Simulation summary

- InGa4P3As2 in R3m, -2% biaxial strain in the (10-10) plane: GFN1-xTB (tight binding) volume 22.8 Å³ per atom
- Li₂AuSn in F-43m, same cell size and shape as Li₂AuGe: PBE density of states within about 0.2 eV of the Fermi level 0.220 states/eV per atom, mean Fermi velocity 11.46 10⁵ m/s
- SrPbTiSnS₆ in F-43m: PBE volume 23.6 Å³ per atom
- CsCl-type PdAl, +1% biaxial strain parallel to (110), zero out-of-plane strain: PBEsol calculated band gap 0.00 eV
- ordered Hf₀.₅Ti₀.₅S₂ in P-3m1, +2.4% uniaxial deformation along [0001], cell otherwise fixed: optB88-vdW (remark: without LO-TO splitting) top optical phonon 349 cm⁻¹
- ordered In₀.₆Ga₀.₄P₀.₄As₀.₆ in R3m: PBEsol volume 24.9 Å³ per atom
- Ca2FeO3Cl, sheet, +2% biaxial strain in its plane: PW91 net moment 0.63 μB per atom
- ordered In₀.₇₅Ga₀.₂₅Se₀.₅S₀.₅ in P3m1: PBEsol+D3(BJ)+SOC mean electron mass 0.10 electron masses
- RbO₄I in F-43m: AM05 lowest optical phonon at the zone centre (negative if imaginary) -85.89 cm⁻¹
- ScGe₂SbTe₅ in P3m1, +1% uniaxial deformation along [11-20], cell otherwise fixed: rev-vdW-DF2 mean distance to the nearest neighbour 2.929 Å, shortest distance from Sc to its first shell of neighbours 2.887 Å, longest distance from Sc to its first shell of neighbours 3.032 Å
- AuZn₂ in Fm-3m: PBEsol density 10.13 g/cm³, mean distance to the nearest neighbour 2.594 Å, lattice constant a 5.990 Å, mean distance from the Zn site to its 4 nearest neighbours 2.594 Å
- caesium silver bismuth bromide double perovskite, (001) in-plane biaxial strain of -0.8%: HSE06 calculated band gap 1.99 eV [measured: Cs2AgBiBr6 (double perovskite, Fm-3m): band gap = 2.19 eV (earlier high-pressure experiment)]